Crystal; Symmetry; Case; Method; CBM effective mass [m_0]; observed
ordered SrHf0.5Ti0.5O3; Pmm2, #25; uniaxial [100] strain of +1.5%; revPBE; 1.35; -
wurtzite GaN; P63mc; +2% biaxial strain in the (0001) plane; GLLB-SC; 0.16; unstrained GaN (wurtzite, P63mc): electron mass = 0.2 m_e